{"formula": "Sc4RhInGa2", "sg": "R-3m", "xc": "MACE-MPA-0 (machine-learned potential)", "ΔH_f [eV atom⁻¹]": -0.64}
{"formula": "monoclinic Zn2Ca2AsPH2", "sg": "Cm, monoclinic", "xc": "DFT-PBEsol", "ΔH_f [eV atom⁻¹]": -0.70}
{"formula": "BaSr2AlO", "sg": "P4/mmm", "xc": "PBEsol+D3", "ΔH_f [eV atom⁻¹]": -1.18}
{"formula": "orthorhombic NiZnMg2O4", "sg": "Cmmm, orthorhombic", "xc": "RPA@r²SCAN", "remark": "not the ground state", "ΔH_f [eV atom⁻¹]": -2.22}
{"formula": "tetragonal Zn3AuSr", "sg": "I4mm, tetragonal", "xc": "vdW-DF3-opt1", "remark": "doubtful: it includes the strain energy of another functional's geometry", "ΔH_f [eV atom⁻¹]": -0.40}
{"formula": "AsNbO4", "sg": "P-1", "xc": "SevenNet-0+D3(BJ) (machine-learned potential)", "ΔH_f [eV atom⁻¹]": -1.95}
{"formula": "orthorhombic tin dioxide", "sg": "Pnma, orthorhombic", "xc": "vdW-DF2", "remark": "doubtful: it includes the strain energy of another functional's geometry", "ΔH_f [eV atom⁻¹]": -1.38, "experiment": "SnO2 (tetragonal, P42/mnm): formation enthalpy -577.63 kJ/mol (298 K)"}
{"formula": "orthorhombic TcUC2", "sg": "Pnma, orthorhombic", "xc": "MACE-MPA-0 (machine-learned potential)", "ΔH_f [eV atom⁻¹]": -0.24}
{"formula": "V3PN", "sg": "Cmcm", "xc": "DFT-PBEsol", "ΔH_f [eV atom⁻¹]": -1.09}
{"formula": "monoclinic GaNi8Pt2", "sg": "C2/m, monoclinic", "xc": "DFT-r2SCAN", "ΔH_f [eV atom⁻¹]": -0.14}
{"formula": "HfTiSSe3", "sg": "C2/m", "xc": "r²SCAN+D3(BJ)-ATM", "remark": "doubtful: it includes the strain energy of another functional's geometry", "ΔH_f [eV atom⁻¹]": -1.49}
{"formula": "cubic AlFe2Mo", "sg": "Fm-3m, cubic", "xc": "DFT-r2SCAN", "remark": "not the ground state; doubtful: it includes the strain energy of another functional's geometry", "ΔH_f [eV atom⁻¹]": 0.00}
{"formula": "Nb3Te2", "sg": "I4/mmm", "xc": "HSE06+D3(BJ)", "remark": "doubtful: it includes the strain energy of another functional's geometry", "ΔH_f [eV atom⁻¹]": -0.43}
{"formula": "orthorhombic Al4Ag6Ni5Cu", "sg": "Fmm2, orthorhombic", "xc": "MACE-MPA-0 (machine-learned potential)", "ΔH_f [eV atom⁻¹]": -0.08}
{"formula": "tetragonal ZnCa2N2", "sg": "I4/mmm, tetragonal", "xc": "DFT-PBEsol", "ΔH_f [eV atom⁻¹]": -0.81, "experiment": "formation enthalpy -378.9 kJ/mol, or -0.7854 eV/atom (powder, high-temperature oxide melt drop solution calorimetry)"}
{"formula": "AlTiTaO6", "sg": "P42nm", "xc": "DFT-HSE06", "ΔH_f [eV atom⁻¹]": -3.11}
{"formula": "trigonal WTiN2", "sg": "P3m1, trigonal", "xc": "PET-MAD-S 1.6 (machine-learned potential)", "ΔH_f [eV atom⁻¹]": -0.86}
{"formula": "tetragonal Al2Zr2Sc4SiC", "sg": "I4/mmm, tetragonal", "xc": "DFT-PBEsol", "ΔH_f [eV atom⁻¹]": -0.36}
{"formula": "tetragonal Hg4PdZr3", "sg": "I4/mmm, tetragonal", "xc": "DFT-r2SCAN", "ΔH_f [eV atom⁻¹]": -0.17}
{"formula": "Mn4Fe4Co", "sg": "I4/mmm", "xc": "DFT-PBEsol", "ΔH_f [eV atom⁻¹]": 0.07}
{"formula": "rhombohedral La5NS4", "sg": "R-3m, rhombohedral", "xc": "BLYP", "remark": "doubtful: it includes the strain energy of another functional's geometry", "ΔH_f [eV atom⁻¹]": -2.05}
{"formula": "Cs2TaCl4I2", "sg": "I4/mmm", "xc": "MACE-MPA-0 (machine-learned potential)", "ΔH_f [eV atom⁻¹]": -1.58}
{"formula": "tetragonal Ga4V2Hf", "sg": "I4/mmm, tetragonal", "xc": "r²SCAN+D3(BJ)-ATM+SOC", "remark": "doubtful: it includes the strain energy of another functional's geometry", "ΔH_f [eV atom⁻¹]": -0.43}
{"formula": "monoclinic niobium diphosphide", "sg": "C2/m, monoclinic", "xc": "PET-OMAD-S (machine-learned potential)", "ΔH_f [eV atom⁻¹]": -0.79}
{"formula": "tetragonal AuRh2Y2", "sg": "P4/mbm, tetragonal", "xc": "PET-OMat-S (machine-learned potential)", "ΔH_f [eV atom⁻¹]": -0.80}
{"formula": "rhombohedral NbLa2MgO6", "sg": "R-3, rhombohedral", "xc": "DFT-HSE06", "remark": "doubtful: it includes the strain energy of another functional's geometry", "ΔH_f [eV atom⁻¹]": -3.11}
{"formula": "tetragonal Tl2PdBr2Cl4", "sg": "I4/mmm, tetragonal", "xc": "SevenNet-l3i5 (machine-learned potential)", "ΔH_f [eV atom⁻¹]": -0.72}
{"formula": "pseudobrookite TiSc2O5", "xc": "DFT-r2SCAN", "ΔH_f [eV atom⁻¹]": -3.69}
{"formula": "monoclinic Bi3In2Ca2", "sg": "C2/m, monoclinic", "xc": "DFT-PBEsol", "ΔH_f [eV atom⁻¹]": -0.41}
{"formula": "Ti2Mo3Si3", "sg": "Ibam", "xc": "DFT-r2SCAN", "ΔH_f [eV atom⁻¹]": -0.62}
{"formula": "monoclinic Co6PtIrSi4", "sg": "Pm, monoclinic", "xc": "DFT-r2SCAN", "remark": "doubtful: it includes the strain energy of another functional's geometry", "ΔH_f [eV atom⁻¹]": -0.38}
{"formula": "monoclinic SnAuPd3", "sg": "C2/c, monoclinic", "xc": "vdW-DF-cx", "remark": "doubtful: it includes the strain energy of another functional's geometry", "ΔH_f [eV atom⁻¹]": -0.35}